First-principles data

rock-salt BaS (Fm-3m); DFT (LDA); average volume per atom: 31.0 Å³ per atom; vs experiment: volume = 32.58 Å³/atom (diffraction)